Computed values

DFT-r2SCAN predicts that La2Zn2SbAsO2 (P4mm, no. 99) (remark: without LO-TO splitting) has an ω_max(Γ) of 409 cm⁻¹.
When CuGeO3 (orthorhombic, non-dimerized, Pmma) is measured, the highest zone-centre phonon is 890.9 cm⁻¹ (single crystal, inelastic neutron scattering). DFT-r2SCAN gives copper germanate (CuGeO3) (R-3, no. 148) (remark: without LO-TO splitting) an ω_max(Γ) of 869 cm⁻¹.